First-principles data

Formula & Space group & System & experimental value & Theory & Remark & Result \\
\hline
SnSiC2 & P3m1 & N dopant on a C site (NC) (next to 3 Si and 1 Sn), 1 in every 16 substituted & - & SCAN & - & calculated max. energy gap near EF 0.554 eV; calculated gap between the highest occupied and lowest unoccupied levels 0.000 eV \\
antifluorite Li2Se & Fm-3m & (111) surface, 6.9 Å film & - & SCAN & - & ionization energy 4.87 eV \\
iridium platinum silicide (IrPtSi2) & P2_1/m & (010) surface plane, film 7.2 angstroms in thickness & - & PBE & - & E_vac − EF 4.84 eV \\
Sr2N (distrontium nitride) & R-3m & (11-20) surface plane, film 3.8 angstroms in thickness & - & PBEsol & - & γ_surf 0.46 J/m² \\
molybdenum iron boride (MoFe2B4) & Immm & (001) surface plane, film 6.3 angstroms in thickness & - & PBEsol & - & E_vac − EF 4.65 eV \\
TaSnSe2S2 & - & sheet & - & PBE & doubtful: it includes the strain energy of another functional's geometry & mixing energy relative to isostructural TaSnS4 and TaSnSe4 sheets -7.206 meV atom⁻¹ \\
alpha-stannous sulfide (110) surface & - & film 9.5 angstroms in thickness & SnS (Pnma): electron affinity = 3.65 eV (single crystal, 300 K, XPS and IPES) & HSEsol & - & electron affinity χ 4.23 eV \\
Sn2GeSi & P3m1 & P substituting for Si (next to 1 Ge and 3 Sn), 1 in 8 & - & PBEsol & - & D(E) averaged from about 0.4 eV below to about 0.4 eV above EF 0.184 states/eV per atom \\
InAlNSb & P3m1 & - & - & PET-OMAD-S (machine-learned potential) & - & K0 68 GPa \\
W2MoS3Se3 & Cm & sheet, 2 ML & - & HSE06@PBE & - & calculated lowest direct bandgap 2.125 eV \\
CsCl-type MgLu & - & neutral Mg monovacancy (VMg), 32 atoms per supercell & - & r2SCAN & - & average outward displacement of the defect's nearest neighbors -0.060 Å; maximum host-atom displacement Δr_max 0.072 Å \\
HfC (hafnium(IV) carbide) & I4/mmm & (001) biaxial strain, ε∥ = +1% & - & PBEsol & - & D(E) averaged from about 0.4 eV below to about 0.4 eV above EF 0.151 states/eV per atom \\
MgTe (magnesium telluride) & P6_422 & (10-10) surface plane, film 6.5 angstroms in thickness & - & r2SCAN & - & ionization energy 5.56 eV \\
K2S (dipotassium sulfide) & Fm-3m & (111) surface plane, film 17.2 angstroms in thickness & - & LAK & - & calculated lowest direct bandgap 2.554 eV \\
Cu2Sb-type MnAlGe & P4/nmm & - & ordered moment = 1.4 μB (powder, for Mn, neutron diffraction) & LDA & - & D(E) averaged from about 0.2 eV below to about 0.2 eV above EF 0.594 states/eV per atom; spin polarisation of the electronic states near the Fermi level -19.76 %; largest local spin magnetic moment μ_spin 2.106 Bohr magnetons \\
PdAsP & Cc & - & - & PET-OMat-S (machine-learned potential) & - & mean atomic volume 18.9 A^3/atom \\
Ga2AsN & Cm & - & - & r2SCAN & - & E_f -0.35 eV atom⁻¹ \\
BiBr3 (bismuth(III) bromide) & C2/m & sheet, 1 ML & - & GLLB-SC & - & conduction-band effective mass 0.58 m₀ \\
trigonal Te & P3121 & (0001) surface, 11.9 Å film & bulk Te (P3121): band gap = 0.33 eV & HSE06 & - & calculated band gap Eg 0.45 eV \\
NbS2 & P63mc & sheet, 2 layers & - & LDA & - & E_vac − EF 5.56 eV \\
C (carbon) & R-3 & (10-11) surface plane, H-capped slab of thickness 4.0 Å & - & PBE & - & electron affinity χ 0.49 eV \\
YTaO4 (yttrium orthotantalate) & I-4m2 & (100) surface plane, film 8.0 angstroms in thickness & bulk YTaO4 (C2/c): band gap = 5.0 eV (transmittance) & HSE06 & - & calculated lowest direct bandgap 5.446 eV \\
HfSSe & C2/m & sheet, 1 ML & - & r²SCAN+D3(BJ) & - & E_f -1.65 eV atom⁻¹ \\
Al2NP & R3m & - & - & PBE & - & a 3.481 Å; lattice constant c 17.48 Å; mass density 2.688 g/cm3; average nearest-neighbor distance 2.040 Å; closest atom–atom distance 1.911 Å \\
NaCl (common salt) & - & neutral Na monovacancy (VNa), 32-atom cell, Na-rich growth conditions & - & MACE-MPA-0 (machine-learned potential) & - & formation energy 3.74 eV \\
CdI2-type stannic selenide & - & - & volume = 25.64 Å³/atom (diffraction) & r²SCAN+rVV10 & - & mean atomic volume 26.3 A^3/atom \\
intermetallic PtPdCo2 (110) surface & Pmmm & film 8.7 angstroms in thickness & - & r²SCAN+rVV10 & - & E_vac − EF 5.00 eV \\
hafnium tin sulfide (HfSnS4) & C2/m & sheet, 1 ML & - & PBEsol & - & electron affinity χ 6.20 eV \\
HfTaNbC3 & Imm2 & (010) surface, 9.0 Å film & - & rev-vdW-DF2 & - & E_vac − EF 3.71 eV \\
strontium copper oxide (SrCu2O3) & Pmmn & (100) surface plane, film 6.0 angstroms in thickness & - & PBE & - & γ_surf 0.79 J/m² \\
Bi2Sb2SeSTe4 & Cm & sheet, 1 ML & - & PBE+D3(BJ) & - & conduction-band effective mass 0.11 m₀ \\
hafnium tin tungsten oxide (HfSnW2O10) & Pm & - & - & rSCAN & doubtful: it includes the strain energy of another functional's geometry & energy of mixing ΔE_mix (reference states: SnWO5 and HfWO5, both in space group Pm) 13.6 meV atom⁻¹ \\